Simulation summary

r2SCAN meta-GGA predicts that IrRh5Co8 (No. 5) has a calculated band gap of 0.00 eV.

PET-OMat-S (machine-learned potential) predicts that YSc3In2N6 (C2) has an energy of formation of -1.16 eV per atom.

HSE06 hybrid DFT predicts that ZrMoSi (No. 62) has a density of states within about 0.4 eV of the Fermi level of 0.349 states/eV per atom.

r2SCAN meta-GGA predicts that a lanthanum dopant on a barium site in BaCaPtAl (No. 160) (1-in-7 replacement) has a lattice constant a of 4.369 Å, a lattice constant c of 24.35 Å, a mean distance from the doped site to its 6 nearest neighbours of 3.109 Å and a change in volume per atom of -0.710 %.

HSE06 hybrid DFT gives a neutral interstitial oxygen atom in Ti6PtIn (No. 200) (32 atoms per supercell) a density of states within about 0.4 eV of the Fermi level of 0.624 states/eV per atom.

DFT (PBEsol) gives a zirconium dopant on a hafnium site (next to 10 Hf and 2 Si) in Hf8Si (No. 139) (1-in-24 replacement) a substitution energy of -0.06 eV.

MS-B86bl predicts that the (110) surface of Y3PSb2 (I4/mmm) (11.9 Å film) has a density of states within about 0.2 eV of the Fermi level of 0.094 states/eV per atom.

PET-MAD-S 1.6 (machine-learned potential) gives W3Al8 (C2/m) a shear modulus (Hill average) of 107.0 GPa, a Young's modulus (Hill average) of 259.4 GPa, a Poisson's ratio (Hill average) of 0.212, a longitudinal speed of sound in a polycrystal of 6.139 km/s, a transverse speed of sound in a polycrystal of 3.712 km/s and an elastic Debye temperature of 496.3 K.

SOGGA gives a neutral He interstitial in Y4Zn3In (R-3m) (32-atom cell, from the pure elements) (remark: doubtful: it includes the strain energy of another functional's geometry) a defect formation energy of 1.75 eV.

PBEsol+SOC predicts that Hf3V (Fm-3m) has a net moment of 0.38 μB per atom.

DFT (PBEsol) gives Ta3NbW5 (Imm2) a calculated band gap of 0.00 eV.

HSEsol gives a free-standing 2D crystal of WMoS4 (No. 35) (4L) an electron affinity of 4.13 eV.

SevenNet-0 (machine-learned potential) gives InAu3Sn3 (No. 148) a bulk modulus of 51 GPa.

DFT (PBEsol) gives a neutral Mo interstitial in MoSn3S4Te4 (Cm) (24-atom cell, from the pure elements) a defect formation energy of -0.22 eV.

r2SCAN meta-GGA predicts that neutral zinc on the gallium site (5-fold site) in Sr2Zn4Ga3Ge (No. 21) (30 atoms per supercell) has a mean outward shift of the defect site's first shell of neighbours of 0.011 Å and a largest shift of a host atom of 0.030 Å.

r2SCAN meta-GGA gives the Ni3Cu(11-20) surface (No. 166) (7.4 Å thick) a density of states within about 0.2 eV of the Fermi level of 0.894 states/eV per atom, a spin polarisation near the Fermi level of -66.60 % and a largest spin moment on one atom of 0.866 μB.

HSE06+D3(BJ) predicts that neutral antimony on the tellurium site (next to 3 Bi) in Bi2Sb2SeTe5 (No. 12) (40 atoms per supercell) has a calculated widest gap near the Fermi level of 0.212 eV and a calculated gap between filled and empty levels of 0.000 eV.

MACE-MPA-0+D3(BJ) (machine-learned potential) predicts that an arsenic dopant on a selenium site (next to 1 Cd and 3 Zn) in Cd3Zn2S2Se3 (No. 8) (1-in-9 replacement) has a substitution energy of 1.54 eV.

As measured, TaCo3 (Pm-3m) has a = 3.647 Å (295 K). DFT (PBEsol) gives L12 TaCo3 (No. 221) a lattice constant a of 3.587 Å.

r2SCAN meta-GGA predicts that a gallium dopant on a zinc site (site 1 of 3) in Sr2Ag3Zn4Sn (No. 21) (1-in-12 replacement) has a density of states within about 0.4 eV of the Fermi level of 0.427 states/eV per atom.

DFT (PBEsol) gives the CaYRhGa(010) surface (No. 38) (8.1 Å thick) a surface energy of 1.00 J/m².

PBEsol+D4 predicts that a neutral neptunium monovacancy in NaCl-type NpN (32 atoms per supercell) (remark: doubtful) has a net spin moment of the cell of 41.01 μB.

BEEF-vdW predicts that Zr2Se (No. 194) has a density of states within about 0.2 eV of the Fermi level of 0.554 states/eV per atom.

AM05 predicts that ScIn2N3 (No. 156) has a mean electron mass of 0.14 electron masses.

Experimentally, undoped SnS2 (P-3m1) has a band gap of 2.17 eV. HSE06+D3(BJ) predicts that a beryllium dopant on a tin site (site 2 of 2) in SnS2 (No. 166) (1-in-12 replacement) has a calculated widest gap near the Fermi level of 1.905 eV and a calculated gap between filled and empty levels of 1.905 eV.

DFT (PBEsol) gives a molybdenum dopant on a vanadium site in layered perovskite Sr2VO4 (1-in-5 replacement) a substitution energy of 1.78 eV.

r²SCAN+D3(BJ) gives a neutral tin monovacancy (3-fold site) in Ba3Al2Sn3 (No. 11) (32-atom simulation cell, with respect to the elemental phases) (remark: doubtful: it includes the strain energy of another functional's geometry) a defect formation energy of 1.83 eV.

DFT (PBEsol) predicts that a neutral carbon interstitial in LaCoBC (No. 129) (32 atoms per supercell) has a density of states within about 0.4 eV of the Fermi level of 0.786 states/eV per atom, a net spin moment of the cell of 0.000 μB and a largest spin moment on one atom of 0.000 μB.

r2SCAN meta-GGA predicts that a tantalum dopant on a zirconium site in ZrTiMo2Si4 (No. 25) (1-in-4 replacement) has a density of states within about 0.4 eV of the Fermi level of 0.573 states/eV per atom.

HSE12s predicts that the ZrCuGaSe3(110) surface (No. 63) (10.8 Å thick) has a calculated smallest direct gap of 1.356 eV.

PBEsol+DMFT predicts that the (110) surface of RhCu4Al5 (P4/m) (9.3 Å film) has a largest lasting moment of a d shell in the paramagnet of 0.060 μB, a largest instantaneous moment of a d shell of 1.085 μB and a mass enhancement of the quasiparticles of 1.019.

DFT (PBEsol) predicts that the La5AgZn4(110) surface (No. 123) (7.9 Å thick) (remark: doubtful: the cells may differ in a second way, such as a distortion that only some of them made, so their differences needn't come from the stated change) has a density of states within about 0.2 eV of the Fermi level of 0.996 states/eV per atom.